Within PET-MAD-S 1.6 (machine-learned potential), Zn2Cd2Se3Te (Pmm2, no. 25) (sheared by +2.4% between the [001] and [010] axes) is found to have a lowest optical phonon at the zone centre (negative if imaginary) of 41.54 cm⁻¹. Within DFT (LDA), NbTaKNaO6 (R3, no. 146) is found to have a volume of 12.1 Å³/atom. Zn4SSeTe2 (P-42m, no. 111) was studied in GLLB-SC, where its electron effective mass equals 0.13 m_e. Within PBE+D3(BJ), TaS2 (tantalum disulfide) (R-3m, no. 166) is found to have a volume of 19.0 Å³/atom. Measurements on TaS2 (Fmm2) find a volume of 35.06 Å³/atom (diffraction). HfTaSi2 (P4/mmm) was studied in rSCAN, where its density of states within about 0.2 eV of the Fermi level equals 0.478 states/eV per atom and its mean Fermi velocity equals 5.359 10⁵ m/s. Within DFT-PBE, a freestanding sheet of ReMoSe4 (isotropic in-plane strain of +1%) is found to have a computed band gap of 0.00 eV. A sheet of Ge2SSe was studied in DFT-PBE (remark: doubtful), where its electron effective mass equals 0.20 m_e. Within WC, zinc-blende ZnSe (F-43m) (+2% biaxial strain in the (111) plane, other dimensions held) (remark: doubtful) is found to have a mean in-plane stress, positive in tension of 2.836 GPa. Within SevenNet-l3i5+D3(BJ) (machine-learned potential), Hf2SrPbO6 (Fm-3m, no. 225) is found to have a lowest optical phonon at the zone centre (negative if imaginary) of -159.2 cm⁻¹. Within DFT-PBEsol, RuIr (C2/m) is found to have a density of states within about 0.2 eV of the Fermi level of 0.911 states/eV per atom, a mean Fermi velocity of 6.405 10⁵ m/s, a Drude plasma energy (mean over directions) of 9.689 eV and a resistivity times mean free path, ρλ (mean over directions) of 4.064 10⁻¹⁶ Ω m². Within PET-OMAD-S (machine-learned potential), TiAs (titanium arsenide) (Fm-3m, no. 225) is found to have a longitudinal speed of sound in a polycrystal of 5.846 km/s, a transverse speed of sound in a polycrystal of 3.268 km/s and an elastic Debye temperature of 422.9 K. Within DFT-PBE, a freestanding sheet of GeS (germanium monosulfide) (isotropic in-plane strain of -1.2%) (remark: doubtful: it relaxed to a cell whose proportions differ from the given one's by over 8%) is found to have a hole mass (harmonic mean over directions) of 0.318 m_e, an energy relative to the unstrained cell of 2.399 meV/atom and a mean in-plane stress, positive in tension of -0.634 N/m. AlCoLa2O6 (P4/mmm, no. 123) was studied in rev-vdW-DF2, where its volume equals 10.9 Å³/atom. AlGaInP3 (Cc, no. 9) was studied in DFT-PBE, where its density equals 3.739 g/cm³, its mean distance to the nearest neighbour equals 2.409 Å, its lattice constant a equals 6.916 Å, its lattice constant b equals 11.99 Å, its lattice constant c equals 6.913 Å and its β of the conventional cell equals 109.4 °. Within PET-OMat-S (machine-learned potential), AgLiB2C2 (P-3m1, no. 164) (remark: without LO-TO splitting) is found to have a highest zone-center phonon of 1081 cm-1. Within DFT (LDA), Mg2HfGeO6 (R3) is found to have a density of 6.434 g/cm³, a mean distance to the nearest neighbour of 1.941 Å, a lattice constant a of 5.093 Å, a lattice constant c of 13.64 Å and a mean distance from the Hf site to its 6 nearest neighbours of 2.071 Å. Ge2Si3 (R-3m, no. 166) (+4.5% biaxial strain in (11-20), no Poisson relaxation) was studied in PET-OMAD-S (machine-learned potential), where its energy relative to the unstrained cell equals 45.87 meV/atom and its mean in-plane stress, positive in tension equals 7.025 GPa. V (Im-3m) was studied in DFT (LDA), where its density of states within about 0.2 eV of the Fermi level equals 1.654 states/eV per atom, its mean Fermi velocity equals 4.257 10⁵ m/s, its shear modulus (Hill average) equals 26.45 GPa, its Young's modulus (Hill average) equals 76.10 GPa, its elastic constant C11 equals 315.2 GPa and its elastic constant C12 equals 153.0 GPa. In the lab, it shows a shear modulus of 46.5 GPa, a Young's modulus of 127.6 GPa (isotropic), a C11 of 228 GPa (single crystal) and a C12 of 118.7 GPa (single crystal, 298 K, adiabatic). MnB4 (manganese tetraboride) (Immm, no. 71) (antiferromagnetic order between adjacent (110) planes) was studied in DFT (LDA) (remark: doubtful: it includes the strain energy of another functional's geometry), where its energy relative to the ferromagnetic start equals 16.62 meV per Mn atom. Within DFT (LDA), Al2TeSe (R3m, no. 160) is found to have an elastic constant C13 of 11.25 GPa, an elastic constant C33 of 31.04 GPa, an elastic constant C44 of 8.08 GPa and a Poisson's ratio (Hill average) of 0.256. Ta2Nb3V2C7 (R3m, no. 160) (uniaxial strain ∥ [0001]: -3%) was studied in DFT (r2SCAN), where its mean transverse strain equals 0.838 %. Within SevenNet-l3i5 (machine-learned potential), AlTaO4 (aluminum tantalate) (Cmc2_1, no. 36) is found to have a volume of 12.2 Å³/atom. In the lab, AlTaO4 (C2/m) shows a volume of 11.73 Å³/atom (diffraction). Within SevenNet-0+D3(BJ) (machine-learned potential), Zn3MgO4 (Cm, no. 8) (Cm site ordering, fraction of unlike pairs = 46%) is found to have an energy relative to the Pm order of 1.409 meV/atom. Mg2GeSiO6 (R3, no. 146) was studied in DFT (LDA), where its hole mass (harmonic mean over directions) equals 2.173 m_e. Within DFT-PBE, B2 FeRh (Pm-3m) (-4.5% biaxial strain in the (001) plane) is found to have a density of states within about 0.2 eV of the Fermi level of 1.086 states/eV per atom, a mean Fermi velocity of 3.263 10⁵ m/s, a spin polarisation near the Fermi level of -48.52 % and a largest spin moment on one atom of 3.073 μB. Experiment gives unstrained FeRh (CsCl type, Pm-3m) an ordered moment of 3.2 μB (for Fe, ferromagnetic phase, above transition, neutron diffraction). Pb8Sb4OH2 (I4/mmm, no. 139) was studied in vdW-DF, where its volume equals 29.6 Å³/atom. Within DFT (r2SCAN), SrPbO2 (R-3m) (at 4 GPa) is found to have a volume of 16.8 Å³/atom. Within vdW-DF-C09, AlB3N4 (Pmm2) is found to have an electron effective mass of 0.81 m_e. WSeTe (P-3m1) (P-3m1 order with 25% unlike pairs) was studied in DFT-PBE (remark: doubtful: it includes the strain energy of another functional's geometry), where its energy relative to the P63mc order equals 3.930 meV/atom. Within PW91, ZrTiO4 (zirconium titanate) (P2_1, no. 4) (remark: doubtful: it includes the strain energy of another functional's geometry) is found to have a formation energy of -3.28 eV/atom. Measurements on ZrTiO4 (alloy, Pbcn) find a formation enthalpy of -2024 kJ/mol, or -3.497 eV/atom (298 K, oxide-melt solution calorimetry). Within DFT-PBEsol, β-iron(II) sulfate (uniaxial strain ∥ [001]: +1%) is found to have a magnetic moment of 0.67 μB/atom. Al6TaTi (Cmmm, no. 65) ((010)-plane biaxial strain: +3%) was studied in DFT (r2SCAN), where its lattice constant a equals 5.569 Å, its lattice constant b equals 8.443 Å, its lattice constant c equals 5.572 Å, its density equals 4.953 g/cm³, its mean distance to the nearest neighbour equals 2.784 Å and its shortest distance from Ti to its first shell of neighbours equals 2.784 Å.